Within LDA, Ca3SnI8 (space group P3m1) is found to have a theoretical Eg (direct) of 2.106 eV.
Within PBE0@PBE, hexagonal AlGa₂N₃ (space group P6₃mc) ([0001]–[112̄0] shear strain: +3.38%) is found to have a theoretical Eg (direct) of 4.446 eV. Experiment gives AlGa2N3 (alloy, P63mc) a band gap of 4.09 eV (film, photoluminescence peak).
Within GGA-PBEsol, Pb2BiTaO6 (space group I4/m) is found to have a theoretical Eg (direct) of 1.927 eV.
Within GGA-PBEsol, WMoO4 (space group P-6m2) (-1% biaxial strain in the (0001) plane) is found to have a theoretical Eg (direct) of 1.344 eV.
Within GGA-PBE, orthorhombic GaAl₂P₂As (space group Imm2) is found to have a theoretical Eg (direct) of 1.563 eV.
A sheet of AgInI2 (+0.8% uniaxial strain along a shortest lattice vector) was studied in HSE06@PBE, where its theoretical Eg (direct) equals 2.889 eV.
cubic Al₄ZnMgO₈ (space group F4̄3m) (in the MgZnGa₄O₈ lattice) was studied in GGA-PBE, where its theoretical Eg (direct) equals 3.498 eV.
monoclinic PtHfS₄ (space group P2/m) was studied in GW (G0W0 from PBE), where its theoretical Eg (direct) equals 1.494 eV.
Within HSEsol, tetragonal Zr₃HfO₈ (space group I4/mmm) is found to have a theoretical Eg (direct) of 4.957 eV.
tetragonal Cd₂SeS (space group P4̄m2) was studied in GW (G0W0 from PBE), where its theoretical Eg (direct) equals 1.440 eV.
Within HSE03, In3ScO6 (space group R3) (+1.5% shear strain between [1-100] and [11-20]) is found to have a theoretical Eg (direct) of 3.347 eV.
monoclinic Ta₂ScYO₈ (space group P2) (under uniaxial strain of +2% in the [010] direction) was studied in PBEsol0, where its theoretical Eg (direct) equals 6.479 eV.